Calculated properties

According to DFT (r2SCAN), BaScPt2Zn (I-4m2) has an average volume per atom of 22.3 Å^3/atom.
At the CHGNet 0.3.0 (machine-learned potential) level, CaMg2N2 (P-3m1, no. 164) shows an average volume per atom of 13.5 Å^3/atom.
According to r2SCAN+SOC, GeSiC (P3m1, no. 156) (P = 12 GPa) has an average volume per atom of 13.0 Å^3/atom.
At the r2SCAN+SOC level, HgZn3S4 (R3m) shows an average volume per atom of 21.0 Å^3/atom.
At the SevenNet-l3i5+D3(BJ) (machine-learned potential) level, InSiTe2S (C2) shows an average volume per atom of 27.5 Å^3/atom.
According to PET-OMat-S (machine-learned potential), MgScInSi (Pmmm, no. 47) has an average volume per atom of 19.7 Å^3/atom.
At the DFT (r2SCAN) level, Cd2BeSeTe2 (Imm2) shows an average volume per atom of 28.6 Å^3/atom.
At the DFT (PBEsol) level, Mg2Si (P-62m, no. 189) shows an average volume per atom of 19.3 Å^3/atom. When Mg2Si (Fm-3m) is measured, the volume is 21.34 Å³/atom (diffraction).
According to HISS, TaCu3Zn2 (P4/mmm, no. 123) has an average volume per atom of 13.5 Å^3/atom.
At the MS-PBEl level, Ir4Pd (I4/m) shows an average volume per atom of 14.0 Å^3/atom.
According to SevenNet-l3i5 (machine-learned potential), Zr2Ni2Sn (Cmmm) (+0.75% biaxial strain in the (010) plane) has an average volume per atom of 17.9 Å^3/atom. When unstrained Zr2Ni2Sn (P4/mbm) is measured, the volume is 17.05 Å³/atom (diffraction).
At the DFT (PBEsol) level, Mg5ZnO6 (P4/mmm, no. 123) (+2% (001) biaxial strain) shows an average volume per atom of 9.7 Å^3/atom.
According to hybrid DFT (HSE06), Ga2Al4PNAs4 (Cm, no. 8) has an average volume per atom of 20.0 Å^3/atom.
At the WC level, Pb2CdSn2S5 (R-3m, no. 166) (-0.75% (0001) biaxial strain) shows an average volume per atom of 24.0 Å^3/atom.
At the AM05 level, Rb2LiZrOF5 (I4mm, no. 107) shows an average volume per atom of 15.8 Å^3/atom.
According to optB88-vdW+U, HfZrN2O (I4mm, no. 107) has an average volume per atom of 17.7 Å^3/atom.